[PBEsol] RuNiGeSi (space group Pm): mean distance d_avg of the 10 nearest atoms from the Ru site = 2.622 Å
[PET-OMAD-S (machine-learned potential)] Mo2Si5C7 (space group R3m): ΔHf = 0.00 eV/atom
[vdW-DF-C09] Ba2ZrPbO6 (space group P4/mmm), biaxially strained by +0.5% in the (110) plane: atomic volume = 15.5 A^3/atom
[LDA (VWN)] Y3Ni13B2 (space group P6/mmm): average DOS within approximately ±0.4 eV of the Fermi level = 0.777 states/eV per atom, largest on-site spin moment = 0.000 Bohr magnetons
[PET-MAD-S 1.6 (machine-learned potential)] ZrSiO4 (space group P2/c): atomic volume = 11.2 A^3/atom [measured: ZrSiO4 (I41/amd): volume = 10.94 Å³/atom (diffraction)]
[PET-OMat-S (machine-learned potential)] layered Cs3Sb2I9: atomic volume = 49.6 A^3/atom [measured: volume = 46.04 Å³/atom (diffraction)]
[PBEsol] ordered Ba0.5Ca0.5TiO3 (space group Fm-3m), biaxially strained by +0.75% in the (111) plane (remark: doubtful: the result may have an error that comes from the set-up or the analysis): average electron effective mass = 0.56 mₑ
[PBEsol] Y2Sc3Al2N7 (space group R3m), biaxially strained by -0.5% in the (0001) plane: atomic volume = 11.2 A^3/atom
[PBE] Tb2Fe12P7 (space group P-6): lattice parameter a = 8.958 Å, lattice constant c = 3.647 Å
[HSE06@PBE] Pb3Ge3WO12 (space group R3): calculated minimum direct energy gap = 5.062 eV
[PBEsol] MnPtNi6 (space group Fm-3m), uniaxial strain ∥ [001]: +1.5%: magnetic moment per atom = 0.92 μB per atom
[PBE] TiSiO4 (space group Cmmm): hole conductivity effective mass (directional harmonic mean) = 1.938 mₑ